formula; symmetry; system; method; minimum direct G0W0 band gap (r2SCAN starting point) [eV]; minimum direct gap minus fundamental gap from G0W0 on top of r2SCAN [eV]; experiment
Sr2Ca9O11; P-1; -; G0W0@r2SCAN; 6.56; 0.27; -
Na2HfO3; C2/m; -; G0W0@r2SCAN; 7.36; 0.03; -
CdBeSiSe4; I-4; -; G0W0@r2SCAN; 3.15; 0.09; -
orthorhombic MgBe₂O₃; Cmc2₁; -; G0W0@r2SCAN; 8.77; 0.00; -
SrHfS3; Pm-3m; -; G0W0@r2SCAN; 2.35; 0.56; -
alpha-lithium aluminate; R3̄m; -; G0W0@r2SCAN; 10.30; 0.12; -
tetragonal cadmium aluminum selenide; I4̄2m; -; G0W0@r2SCAN; 3.35; 0.03; CdAl2Se4 (I-4): band gap = 3.08 eV (13 K, optical energy gap)
SrCa4O5; I4/m; -; G0W0@r2SCAN; 6.36; 0.08; -
wülfingite (zinc hydroxide); -; start: r²SCAN; G0W0@r2SCAN; 6.06; 0.00; -
defect chalcopyrite cadmium thioaluminate; -; -; G0W0@r2SCAN; 4.73; 0.05; band gap = 3.82 eV (single crystal, 295 K, transmittance and reflectance)
triclinic Li₃MgTaO₅; P1̄; -; G0W0@r2SCAN; 6.98; 0.10; -
xenotime yttrium phosphate; -; -; G0W0@r2SCAN; 9.29; 0.04; optical gap = 8.55 eV (powder, 7 K, exciton peak in VUV luminescence excitation spectrum)
scheelite zirconium germanate; -; -; G0W0@r2SCAN; 6.48; 0.15; -
orthorhombic zirconium pyrophosphate; Pnnm; -; G0W0@r2SCAN; 7.64; 0.00; -
pure-silica chabazite (SiO₂); -; start: r²SCAN; G0W0@r2SCAN; 10.11; 0.00; SiO2 (P42/mnm): optical gap = 8.75 eV (single crystal, 290 K, optical absorption threshold)
orthorhombic cesium lithium sulfate; Pnma; -; G0W0@r2SCAN; 8.94; 0.00; -
double perovskite Ca₂GaTaO₆; -; -; G0W0@r2SCAN; 6.82; 0.10; -
rhombohedral lead metagermanate; R3̄; start: r²SCAN; G0W0@r2SCAN; 5.01; 0.28; -
orthorhombic ZnBeS₂; Pmc2₁; start: r²SCAN; G0W0@r2SCAN; 5.04; 0.06; -
NaSb2F7; C2; -; G0W0@r2SCAN; 7.76; 0.24; -
spinel sodium tungstate; -; start: r²SCAN; G0W0@r2SCAN; 7.87; 0.00; -